Simulation summary

- CsGaSnTe4 in I222: r2SCAN+rVV10 energy of formation -0.57 eV per atom
- K2Nb2F11 in I4/mmm: r2SCAN largest atomic moment 0.22 μB, magnetisation 0.04 T, size of the spin polarisation at Fermi level 100 %, lead of parallel spins over the best other order 4 meV per magnetic atom
- Mn2P3 in Pcca, no spin: r2SCAN energy of formation -0.24 eV per atom
- NaLi2As in Pnma: r2SCAN+rVV10 net moment 0.00 μB per atom
- LiMn2CuP2 in P-4m2: r2SCAN largest atomic moment 3.75 μB, magnetisation 0.00 T, lead of parallel spins over the best other order -470 meV per magnetic atom
- PdCl2 in Imma: r2SCAN+rVV10 density 4.42 g/cm³, energy above competing phases 84 meV/atom, cohesive energy 2.98 eV/atom [experiment: PdCl2 (phase not stated): cohesive energy = 2.83 eV per atom (heats of formation); PdCl2 (rhombic, Pnnm): density = 4 g/cm³]
- Mg3Ni4Ge4 in Immm: a learned potential, on a structure that the potential relaxed and DFT didn't volume by a learned potential, on a structure that it relaxed and DFT didn't 14.85 Å³ per atom, formation energy by a learned potential, on a structure that it relaxed and DFT didn't -0.305 eV per atom, energy above rivals by a learned potential, on a structure that it relaxed and DFT didn't 66 meV per atom
- CaVP2Se6 in P-1: r2SCAN+rVV10 net moment 0.00 μB per atom
- MnF2 (manganese(II) fluoride) in Fm-3m: r2SCAN+U energy of formation -2.93 eV per atom [experiment: MnF2 (P42/mnm): formation enthalpy = -189 kcal/mol, or -2.73 eV/atom (single crystal, 298 K)]
- NaCa3Ag2As3 in Amm2: PBE energy of formation -0.82 eV per atom
- Sr2B6O11 in C2: PBE volume 11.5 Å³ per atom
- GdHg3 in P63/mmc: r2SCAN net moment 0.00 μB per atom
- BaMnCuAs2 in Cccm: r2SCAN (remark: the magnetic order is undecided) net moment 0.00 μB per atom
- KOH·3H2O in Amm2: r2SCAN+rVV10 theoretical band gap 4.71 eV
- K3Cd2Bi3 in Cmcm: r2SCAN+rVV10 density 5.89 g/cm³, energy above competing phases 26 meV/atom, cohesive energy 2.05 eV/atom, states at Fermi level 0.046 per eV per atom
- Mg2ScCr3Se8 in R-3m: r2SCAN largest atomic moment 2.95 μB, magnetisation 0.00 T, lead of parallel spins over the best other order -2 meV per magnetic atom
- K2MnS2 in Ibam: r2SCAN volume 26.7 Å³ per atom [experiment: volume = 27.06 Å³/atom (diffraction)]
- Hg2GeTe4 in I-4: r2SCAN+rVV10 density 7.17 g/cm³, energy above competing phases -24 meV/atom, cohesive energy 2.35 eV/atom
- GdRhF6 in R-3: PBE energy of formation -2.76 eV per atom
- Mn3ReO6 in P21/c: r2SCAN+rVV10 density 7.15 g/cm³, energy above competing phases 100 meV/atom, cohesive energy 5.44 eV/atom, states at Fermi level 0.15 per eV per atom
- Ra(N3)2 (radium azide) in I422: DD-RSH-CAM with spin-orbit coupling theoretical excess of the least direct gap over the band gap by DD-RSH-CAM 0.15 eV
- SnNbO3 in P-1: r2SCAN+rVV10 net moment 0.00 μB per atom
- Pa2NiPTe in P63/mmc: r2SCAN (remark: the magnetic order is undecided) net moment 0.19 μB per atom
- Nd3Au3Bi4 in I-43d: PBE (remark: 4f moments left out) net moment 0.00 μB per atom
- KLaFeO3Cl in P4/nmm: r2SCAN+U density 4.42 g/cm³, energy above competing phases 199 meV/atom
- VWCl6 in P2/m: r2SCAN+U+rVV10 volume 23.7 Å³ per atom
- NaAu3S2 in Ibam: r2SCAN+rVV10 density 8.35 g/cm³, energy above competing phases 5 meV/atom, cohesive energy 3.52 eV/atom
- Rh2Ge3Te3 in R-3: HSE06 theoretical least direct gap 0.80 eV
- CaLu4ON4 in P4/nmm: r2SCAN shear modulus 135.2 GPa, Young's modulus 320 GPa
- BaBe2As2 in I4/mmm: r2SCAN net moment 0.00 μB per atom
- TlMo6O17 in P-3m1: r2SCAN net moment 0.00 μB per atom
- Tl2MnF6 in F-43m: r2SCAN+U volume 17.3 Å³ per atom